DFT results

HSE gives Au substituting for Ge in alpha-PbO2-type GeO2 (Pbcn) (1 in 16) a substitution energy of 7.5 eV.
HSE predicts that Vac<sub>Ti</sub>[0] (next to 2 Cu, 4 Mo and 8 Ti) in tetragonal Ti<sub>5</sub>MoCu<sub>2</sub> (I4/mmm, no. 139) (32-atom cell, from the pure elements) (remark: doubtful: it includes the strain energy of another functional's geometry) has a formation energy of 1.2 eV.
r²SCAN gives monoclinic La<sub>4</sub>Co<sub>2</sub>ZnCd<sub>2</sub> (Pm, no. 6) a formation energy of -0.2 eV/atom.
PBEsol+D3(BJ) predicts that the (110) face of monoclinic Mg<sub>3</sub>ZnIn (C2/m, no. 12) (8.1 Å film) has a work function of 3.5 eV.
DFT-LDA predicts that C<sub>S</sub> (4-fold site) in hexagonal V<sub>3</sub>S<sub>4</sub> (P6<sub>3</sub>/m, no. 176) (1 in 16) (remark: doubtful: it includes the strain energy of another functional's geometry) has a substitution energy of 3.9 eV.
AM05 predicts that Cu3Al2 (R-3m) has a density of states within about 0.2 eV of the Fermi level of 0.272 states/eV per atom.
HISS+SOC predicts that the (010) face of monoclinic Y<sub>2</sub>ScGaN<sub>4</sub> (C2/m, no. 12) (8.1 Å film) has an ionization energy of 4.2 eV.
r²SCAN gives the (100) surface of YMnSiN (P4/nmm) (3.6 Å film) a net magnetic moment of 0.5 μB/atom.
DFT-LDA predicts that In<sub>Al</sub> in orthorhombic Ga<sub>5</sub>AlSb<sub>6</sub> (Pmm2, no. 25) (1 in 4) (remark: doubtful: it includes the strain energy of another functional's geometry) has a substitution energy of 0.3 eV.
r²SCAN gives the (110) face of cubic LiNbOsSn (F-43m, no. 216) (8.9 Å film) a surface energy of 2.1 J/m2.
GGA-PBEsol predicts that orthorhombic CoCuAl<sub>2</sub> (Cmme, no. 67) has an elastic Debye temperature of 566.5 K.
HSEsol predicts that the (001) face of tetragonal LaTaO<sub>4</sub> (I4<sub>1</sub>/a, no. 88) (11.5 Å film) has an electron affinity of 2.1 eV.
vdW-DF-cx predicts that tetragonal TaIr<sub>2</sub> (I4<sub>1</sub>/amd, no. 141) has a computed band gap of 0.0 eV.
GGA-PBEsol predicts that Li<sub>La</sub>[0] in monoclinic LiLaC<sub>2</sub>O<sub>6</sub> (C2/c, no. 15) (40-atom cell, from the pure elements) has a formation energy of 9.0 eV.
r²SCAN gives Vac<sub>Y</sub>[0] in rhombohedral Ca<sub>5</sub>Y<sub>3</sub>S<sub>8</sub> (R-3m, no. 166) (32-atom cell) a density of states within about 0.4 eV of the Fermi level of 0.201 states/eV per atom.
GGA-PBEsol predicts that cubic Mn<sub>4</sub>N (Pm-3m, no. 221) has a lattice constant a of 3.685 Å. In experiments on it, a = 3.868 Å (ε, cubic perovskite type, powder, Debye-Scherrer X-ray diffraction).
GGA-PBEsol gives Pt<sub>Ag</sub> (next to 2 Ag and 11 Co) in monoclinic Co<sub>5</sub>NiAg<sub>2</sub> (Cm, no. 8) (1 in 6) a substitution energy of -1.0 eV.
GGA-PBEsol gives tetragonal ScRhCuSi<sub>2</sub> (I-4m2, no. 119) a density of states within about 0.2 eV of the Fermi level of 0.637 states/eV per atom, a shear modulus (Hill average) of 55.35 GPa, a Young's modulus (Hill average) of 148.1 GPa, an elastic constant C11 of 196.6 GPa, an elastic constant C12 of 101.1 GPa and an elastic constant C13 of 139.4 GPa.
GGA-PBEsol predicts that Li<sub>Au</sub> in tetragonal MgAu<sub>2</sub>Sn (P4/mmm, no. 123) (1 in 16) has a density of states within about 0.4 eV of the Fermi level of 0.345 states/eV per atom.
PET-MAD-S 1.6 (machine-learned potential) gives orthorhombic TaSn<sub>2</sub> (Fddd, no. 70) a volume of 22 Å³/atom. When it is measured, the volume is 22.04 Å³/atom (diffraction).
HSE gives tetragonal NbRuNiAl (I-4m2, no. 119) a density of states within about 0.4 eV of the Fermi level of 0.222 states/eV per atom.
HSE predicts that tetragonal Mg<sub>7</sub>ZnO<sub>8</sub> (P4/mmm, no. 123) has a computed widest gap near the Fermi level of 4.864 eV and a computed gap between filled and empty levels of 4.864 eV.
r2SCAN+rVV10 gives orthorhombic Ni<sub>6</sub>In<sub>2</sub>Sn<sub>3</sub>Sb (Pmm2, no. 25) (remark: doubtful: it includes the strain energy of another functional's geometry) a formation energy of -0.2 eV/atom.
GGA-PBEsol gives the (110) face of tetragonal PaCl<sub>4</sub> (I4<sub>1</sub>/amd, no. 141) (8.8 Å film) a surface energy of 0.2 J/m2.
OFR2 predicts that MnP-type PdSi has a density of states within about 0.4 eV of the Fermi level of 0.281 states/eV per atom.
PET-OMAD-S (machine-learned potential) gives the (001) face of orthorhombic AgNO<sub>3</sub> (P2<sub>1</sub>2<sub>1</sub>2, no. 18) (15.3 Å film) a surface energy of 0.2 J/m2.
SG4 gives the (010) face of monoclinic Cs<sub>4</sub>PtO<sub>4</sub> (C2/m, no. 12) (13.2 Å film) a work function of 3.1 eV.
r²SCAN gives monoclinic CaIrO<sub>4</sub> (P2<sub>1</sub>/c, no. 14) a volume of 12 Å³/atom.
r²SCAN predicts that a neutral Nb vacancy (site 3 of 3) in TaNb3W2C3 (P3m1) (36-atom cell, from the pure elements) has a formation energy of 4.3 eV.
GGA-PBEsol gives Vac<sub>Zn</sub>[0] (next to 3 S and 1 Se) in orthorhombic CdZn<sub>3</sub>S<sub>3</sub>Se (Pma2, no. 28) (32-atom cell) (remark: doubtful: the moment doesn't fit the electron count, so bands are partly filled on this k-mesh) a computed widest gap near the Fermi level of 1.535 eV and a computed gap between filled and empty levels of 0.000 eV.
DFT-LDA gives Si<sub>Ge</sub>[0] (site 3 of 3) in rhombohedral Co<sub>8</sub>Ge<sub>5</sub>Si<sub>3</sub> (R3, no. 146) (32-atom cell, from the pure elements) (remark: doubtful: it includes the strain energy of another functional's geometry) a formation energy of -0.7 eV.
HSEsol gives LiTiSi2O6 (C2/c) a largest spin moment on one atom of 0.746 μB.